Simulation summary

Crystal; Space group; Case; Theory; Ionization potential [eV]; observed
zinc-blende GaP; F-43m; (110) surface, 9.7 Å thick layer; PBE0@PBE; 6.1; ionisation energy 5.95 eV ((110) face)